Calculated properties

ZnGa2S4 (space group R-3m), sheet, 2 layers
functional: r²SCAN+D3(BJ)
ionization energy: 5.5 eV

Al2AsGaN2 (space group P21, monoclinic), (100) surface, film thickness 5.2 Å
functional: GGA-PBE
ionization energy: 5.6 eV

Se2Sn (space group Fd-3m, cubic), (001) surface, film thickness 8.3 Å
functional: r²SCAN
ionization energy: 5.9 eV

InGa4P3As2 (space group R3m), (11-20) surface, 6.0 Å film
functional: GGA-PBEsol
ionization energy: 5.2 eV

r-BN (space group R3m, rhombohedral), atomically thin sheet, 5-layer-thick film
functional: TPSS
remark: doubtful
ionization energy: 5.3 eV

rock-salt CaSe, (001) surface, film thickness 14.7 Å
functional: PBE+D3
ionization energy: 4.9 eV

AlO3Sc (space group R3c, rhombohedral), (11-20) surface, film thickness 7.7 Å
functional: GGA-PBE
ionization energy: 6.6 eV

BrGe2P, I on the Br site (I_Br) in a sheet, 1 of 8 replaced
functional: HSE06@PBE
remark: doubtful
ionization energy: 5.4 eV

HfS6Zr2 (space group C2/m, monoclinic), atomically thin sheet, 2-layer-thick film
functional: optB86b-vdW
ionization energy: 6.5 eV

cubic OSZr, (001) surface, film thickness 11.4 Å
functional: GGA-PBEsol
ionization energy: 4.8 eV

O4SiSn (space group Cmmm, orthorhombic), (010) surface, film thickness 12.9 Å
functional: DFT-LDA
ionization energy: 7.6 eV

STeZn2 (space group P3m1, trigonal), (11-20) surface, film thickness 6.1 Å
functional: GGA-PBEsol
ionization energy: 5.6 eV

Be2BiI (space group P3m1), (11-20) surface, 6.2 Å film
functional: HSE06+D3(BJ)
remark: doubtful: the cells may differ in a second way, such as a distortion that only some of them made, so their differences needn't come from the stated change
ionization energy: 4.4 eV

Ga2N5Sc3 (space group I4/mmm, tetragonal), (110) surface, film thickness 8.8 Å
functional: DFT-LDA
ionization energy: 4.3 eV

zinc-blende CdTe (space group F-43m), (110) surface, 14.0 Å film
functional: GGA-PBE
ionization energy: 5.3 eV
measured: ionisation energy = 5.8 eV ((110) face)

Sb2SeTe2, atomically thin sheet, +0.75% in-plane biaxial strain
functional: GGA-PBEsol
remark: doubtful
ionization energy: 5.5 eV

LaNaOSe (space group R3m, rhombohedral), (11-20) surface, film thickness 12.0 Å
functional: GGA-PBE
ionization energy: 4.1 eV

Cu4S4Ti (space group I-42m, tetragonal), (001) surface, film thickness 10.7 Å
functional: GGA-PBE
ionization energy: 5.6 eV

As2SSe2, atomically thin sheet
functional: GGA-PBEsol
ionization energy: 5.3 eV

NNbO (space group I41md, tetragonal), (110) surface, film thickness 4.2 Å
functional: GGA-PBE
ionization energy: 5.5 eV

CuPt-ordered AsGa2P (space group R3m, rhombohedral), (11-20) surface, film thickness 11.8 Å
functional: TPSS
ionization energy: 5.1 eV

CaAl2Si2 (space group P-3m1), (11-20) surface, 4.2 Å film
functional: GGA-PBE
ionization energy: 4.4 eV

beta-Y2Si2O7 (space group C2/m), (110) surface, 5.4 Å film
functional: GGA-PBE
ionization energy: 6.2 eV

HfSSe, neutral Hf vacancy in a sheet, 36-atom cell
functional: HSE
ionization energy: 6.6 eV